Computed values

LiNiPO4 (Pnma)
functional: HSE06
calculated band gap: 5.51 eV
expt.: optical gap 5.1 eV (powder, main absorption edge in diffuse reflectance)

Tl$_{2}$CeP$_{2}$S$_{7}$ (P2$_{1}$/c, #14)
functional: rev-vdW-DF2
spin moment of Ce: 0.95 μB

Ga$_{2}$SnGeS$_{6}$ (Fdd2, #43)
functional: AM05
volume: 24.4 Å³ per atom
expt.: volume 23.79 Å³/atom (298 K, diffraction)

BaB6 (Pm-3m)
functional: r²SCAN+D3
lattice constant a: 4.253 Å
expt.: a = 4.28 Å (CaB6 type, X-ray diffraction)

Ti2GeC MAX phase (P63/mmc)
functional: PBE+D3
volume: 12.9 Å³ per atom

wurtzite GaN (P6$_{3}$mc, #186)
functional: HSE06+D3
calculated least direct gap: 3.38 eV
expt.: band gap 3.44 eV (direct)

Ag$_{4}$V$_{2}$O$_{7}$ (Pbca, #61)
functional: LDA
remark: it relaxed far from the starting structure
energy of formation: -1.46 eV per atom

A15 Nb$_{3}$Sn
functional: rev-vdW-DF2
net moment: 0.00 μB per atom

Sr$_{2}$(VO)$_{3}$(SeO$_{3}$)$_{5}$ (Pnma, #62)
functional: r²SCAN+U
remark: in its own antiferromagnetic order
net moment: 0.00 μB per atom

YbIn$_{3}$ (Pm$\bar{3}$m, #221)
functional: r²SCANh
energy of formation: -0.48 eV per atom

diaspore (AlO(OH)) (Pnma, #62)
functional: PBE+D3
bulk modulus: 154 GPa
expt.: bulk modulus 145.3 GPa (ultrasonics by Haussühl)

DyFeO$_{3}$ orthoferrite
functional: PBE+D3
static permittivity: 49.6
expt.: static permittivity 24.2 (along b, 2 K, LCR meter at 27 kHz)

alpha-quartz-type GaAsO4 (P3121)
functional: r²SCAN+D3
bulk modulus: 39 GPa

K$_{3}$Mo$_{10}$O$_{30}$ (C2/m, #12)
functional: BLYP
volume: 15.7 Å³ per atom
expt.: volume 14.08 Å³/atom (diffraction)

cubic SrF2 (Fm-3m), on the r2SCAN structure
functional: RPA
energy of formation: -4.19 eV per atom
expt.: formation enthalpy -289 kcal/mol (298 K)

cubic pyrochlore AgSbO$_{3}$
functional: PBE0
lattice constant a: 10.286 Å
expt.: a = 10.32 Å (pyrochlore type, X-ray powder diffraction)

Ba$_{3}$Ho$_{2}$P$_{4}$S$_{16}$ (Pbcn, #60)
functional: r²SCANh
remark: 4f levels left out
calculated least direct gap: 3.41 eV

Y$_{3}$Ga$_{5}$O$_{12}$ garnet
functional: optB86b-vdW
volume: 11.7 Å³ per atom
expt.: volume 11.55 Å³/atom (diffraction)

L21 Pd$_{2}$HfAl
functional: MS2
volume: 16.0 Å³ per atom

VCl$_{3}$ (R$\bar{3}$, #148)
functional: RPBE
remark: it relaxed far from the starting structure
volume: 31.5 Å³ per atom
expt.: volume 22.62 Å³/atom (diffraction)

BaTe4O9 (C2/c)
functional: BLYP
volume: 19.5 Å³ per atom
expt.: volume 16.88 Å³/atom (293 K, diffraction)

EuBiW$_{2}$O$_{9}$ (Pnma, #62)
functional: PBE+U
lattice constant a: 33.181 Å
lattice constant b: 5.760 Å
lattice constant c: 3.968 Å
expt.: a = 32.295, b = 5.652, c = 3.985 Å (293 K, diffraction, on the paper's own axes)

Cr$_{2}$GaC (P6$_{3}$/mmc, #194)
functional: rVV10
isotropic shear modulus: 109 GPa
isotropic Young's modulus: 268 GPa
isotropic Poisson's ratio: 0.227
elastic constant C11: 294 GPa
elastic constant C12: 74.5 GPa
elastic constant C13: 109 GPa

cubic SrTiO$_{3}$ (Pm$\bar{3}$m, #221)
functional: BLYP
isotropic shear modulus: 103 GPa
isotropic Young's modulus: 254 GPa
isotropic Poisson's ratio: 0.238
elastic constant C11: 290 GPa
elastic constant C12: 96.7 GPa
elastic constant C13: 96.7 GPa
expt.: shear modulus 116.8 GPa, Young's modulus 285 GPa, Poisson's ratio 0.226 (perovskite, 298 K, Hill average of single-crystal elastic constants, ultrasonic pulse), C11 315 GPa (cubic perovskite, single crystal, 300 K, resonant ultrasound spectroscopy), C12 104 GPa (cubic perovskite, resonant ultrasound spectroscopy)

InBr3 (C2/m)
functional: r2SCAN
energy of formation: -1.02 eV per atom
expt.: formation enthalpy -428.8 kJ/mol (at 298 K)

Nb$_{2}$AlC MAX phase (P6$_{3}$/mmc, #194)
functional: HSEsol
isotropic shear modulus: 129 GPa
isotropic Young's modulus: 315 GPa
isotropic Poisson's ratio: 0.225
elastic constant C11: 342 GPa
elastic constant C12: 102 GPa
elastic constant C13: 126 GPa
expt.: shear modulus 117 GPa, Young's modulus 286 GPa, Poisson's ratio 0.21

chalcopyrite MgSiP$_{2}$
functional: r²SCANh
calculated band gap: 2.08 eV
expt.: band gap 2.34 eV (chalcopyrite, UV-vis-NIR transmittance)

NaLuS$_{2}$ (R$\bar{3}$m, #166), on the r2SCAN structure
functional: HISS
calculated band gap: 3.73 eV

GaBr$_{3}$ (P2$_{1}$/c, #14)
functional: MACE-MPA-0 (a learned potential that was trained on PBE), at its own relaxed structure and not DFT's
energy of formation: -0.84 eV per atom
expt.: GaBr3 (phase not stated): formation enthalpy -92.4 kcal/mol (298 K)

orthorhombic SnS (Pnma, #62)
functional: revPBE+D3
calculated least direct gap: 0.68 eV
expt.: smallest direct gap 1.3 eV (orthorhombic, bulk)

Cs$_{2}$HgCl$_{4}$ (Pnma, #62)
functional: r²SCAN+D3
lattice constant a: 9.897 Å
lattice constant b: 7.476 Å
lattice constant c: 13.330 Å
expt.: a = 9.82, b = 7.607, c = 13.422 Å (orthorhombic, 300 K, powder XRD, on the paper's own axes)

alpha-Bi$_{2}$O$_{3}$ (P2$_{1}$/c, #14)
functional: PBE0
Debye temperature: 224 K
expt.: Debye temperature 316 K (α)